* monoclinic Ta2Ga9Ca8CsSi6TeO42 (C2): r²SCANh volume 12.6 Å³ per atom
* monoclinic Ga2Y4O9 (C2/m): HSE06 volume 12.3 Å³ per atom
* orthorhombic Ni4V5NbSi2 (Imma): r2SCAN volume 12.8 Å³ per atom
* tetragonal Ni3ZnPb2O6 (P4/nmm): r²SCAN+U volume 13.3 Å³ per atom
* tetragonal OsCd2O6 (P42/mnm): r2SCAN volume 13.1 Å³ per atom
* tetragonal SnAl3Mn4 (P4/nmm): r2SCAN volume 16.0 Å³ per atom
* triclinic Mo6RhLi11O24 (P1): HSE06 volume 13.8 Å³ per atom
* BaW2O6 (C2/m): r²SCAN+U volume 15.7 Å³ per atom
* tetragonal Al2Ti4Po (P4/nmm): r2SCAN volume 18.4 Å³ per atom
* cubic KSr3Ge2Ta2O12 (Pn-3m): r2SCAN volume 11.9 Å³ per atom
* tetragonal InAg32Li7F40 (P-4): r2SCAN volume 12.9 Å³ per atom
* monoclinic BiRbO3 (C2/m): r²SCAN+rVV10 volume 19.4 Å³ per atom
* trigonal Hf2BBi2 (P-3m1): revTPSS volume 22.7 Å³ per atom
* orthorhombic Hf2CaSrO6 (Pmc21): r²SCAN+rVV10 volume 13.1 Å³ per atom
* rhombohedral Hf3Sc2C4N (R-3m): r2SCAN volume 12.3 Å³ per atom
* monoclinic AlZnMgNaTe4 (Pc): r2SCAN volume 32.8 Å³ per atom
* stillwellite-type barium borophosphate: r2SCAN volume 12.9 Å³ per atom [measured: volume 12.92 Å³/atom (diffraction)]
* trigonal Ti2HfPdS6 (P312): r2SCAN volume 19.1 Å³ per atom
* Y2Mo3O12 (Pbcn): r2SCAN volume 17.1 Å³ per atom [measured: Y2Mo3O12 (P-421m): volume 16.54 Å³/atom (293 K, diffraction)]
* tetragonal Os4Ta3Li (I4/mmm): r2SCAN volume 15.2 Å³ per atom
* triclinic Ni7ZnAg23BaF48 (P-1): r²SCAN+U volume 13.7 Å³ per atom
* tetragonal Sc2IF5 (P4/mbm): r2SCAN volume 21.4 Å³ per atom
* cubic ThPd12La3S16 (Fm-3): r2SCAN volume 19.3 Å³ per atom
* Al(PO3NH3)(SO4) (P3): r²SCAN+rVV10 volume 10.2 Å³ per atom